First-principles data

Q: What does DFT (r2SCAN) give for ZrTiO4 (C2/m)?
A: The volume is 13.0 Å³/atom.

Q: What does mBEEF give for Mg2GeSe4 (Fd-3m) (under biaxial strain of +0.75% in the (001) plane)?
A: The volume is 23.3 Å³/atom.

Task: estimate the DFT (PBEsol) result for MgCd2Te3 (Cc) (+0.5% uniaxial strain along [010]).
Answer: volume 33.7 Å³/atom

Q: What does DFT (r2SCAN) give for SnSi2 (I4/mmm)?
A: The volume is 19.5 Å³/atom.

Q: What does hybrid DFT (HSE06) give for CaSiBr6 (R-3)?
A: The volume is 29.3 Å³/atom.

Q: What does rVV10 give for C10H6S2 (P-1)?
A: The volume is 11.1 Å³/atom.
Experimentally, it has a volume of 11.80 Å³/atom (298 K, diffraction).

Q: What does DFT (PBEsol) give for Fe4Ni2GaPb (P-4m2)?
A: The volume is 12.5 Å³/atom.

Q: What does OFR2 give for ordered PtS1.5Te0.5 (P-1) (under 2 GPa pressure)?
A: The volume is 19.4 Å³/atom.

Q: What does r²SCAN+D3(BJ) give for C2HgN2O2 (Cmce) (under 3 GPa pressure)?
A: The volume is 13.1 Å³/atom.

Task: estimate the hybrid DFT (HSE06) result for Ca3ScNSb2 (Immm).
Answer: volume 24.3 Å³/atom

Q: What does optPBE-vdW give for Br3F (Cmc21) (at 6 GPa)?
A: The volume is 22.3 Å³/atom.

Q: What does SCAN+rVV10 give for CO2-III (Cmce)?
A: The volume is 12.9 Å³/atom.
In experiments on CO2 (Pa-3), the volume is 14.82 Å³/atom (150 K, diffraction).

Task: estimate the DFT (PBEsol) result for TaNbPd4 (Cmmm) (+2% biaxial strain in the (001) plane).
Answer: volume 16.0 Å³/atom

Task: estimate the PET-OMat-S (machine-learned potential) result for BaBiF6 (R-3m) (under 8 GPa pressure).
Answer: volume 15.2 Å³/atom

Task: estimate the hybrid DFT (HSE06) result for Au7Cu (Fmmm).
Answer: volume 17.0 Å³/atom

Task: estimate the PET-MAD-S 1.6 (machine-learned potential) result for 4H-ZnS.
Answer: volume 19.6 Å³/atom
As measured, ZnS (P63mc) has a volume of 19.81 Å³/atom (4-layer polytype, diffraction).